First-principles data

With evGW0@PBEsol, we obtain for Cs2KZrOBr5 (space group I4mm) a calculated minimum direct energy gap of 5.977 eV.

Calculations on Mo6RhNi (space group Pm-3) with PBEsol yield a Poisson's ratio (Voigt–Reuss–Hill average) of 0.334, a polycrystalline longitudinal sound velocity of 6.278 km/s, a shear sound speed (polycrystalline) of 3.132 km/s and a θD from elastic constants of 428.6 K.

Calculations on HfAu2Mg (space group P4/mmm) with r2SCAN yield a volume per atom of 18.4 A^3/atom.

Calculations on ScPt2Cd (space group I-4m2) (cell parameters taken from ScPt2In) with PBEsol yield a resistivity–mean free path product in the basal plane of 14.56 10⁻¹⁶ Ω m² and a ρλ along the c-axis of 15.88 10⁻¹⁶ Ω m².

With HSE06, we obtain for CaO2 (space group Cmcm) (-3% biaxial strain in the (001) plane) a calculated band gap of 4.61 eV.

With HSE06, we obtain for Cu2Sb-type manganese aluminum germanide (space group P4/nmm) (biaxially strained by +1% in the (110) plane) a DOS within ~0.2 eV of EF of 0.257 states/eV per atom, a spin polarisation near the Fermi level of -7.84 % and a largest local spin magnetic moment μ_spin of 3.878 Bohr magnetons. Experimentally, unstrained MnAlGe (P4/nmm) has an ordered moment of 1.4 μB (powder, for Mn, neutron diffraction).

Calculations on TiPd4 (space group I4/m) with PBEsol yield a C33 of 249.4 GPa, a C44 of 98.83 GPa, an unscreened plasma energy averaged over polarisation directions of 2.723 eV, a free-carrier plasma energy in the ab plane of 2.682 eV, a c-axis Drude plasma frequency of 2.803 eV and an orientation-averaged ρλ product of 14.51 10⁻¹⁶ Ω m².

With r2SCAN, we obtain for hexagonal antiperovskite Ba3NSb (space group P63/mmc) a volume per atom of 33.3 A^3/atom.

Calculations on SrPbAlNbO6 (space group F-43m) with OFR2 yield a volume per atom of 11.9 A^3/atom.

With PBEsol, we obtain for TiAgB (space group Cmcm) (biaxially strained by -2.4% in the (100) plane) a DOS within ~0.2 eV of EF of 0.355 states/eV per atom and an average in-plane normal stress (+ tensile, − compressive) of -7.218 GPa.

Calculations on ZrWO4 (space group Cmmm) with PBEsol yield a volume per atom of 12.0 A^3/atom.

With r2SCAN, we obtain for Ta4Nb4NiPd3 (space group I4mm) (under an applied pressure of 1.5 GPa) a calculated band gap of 0.00 eV.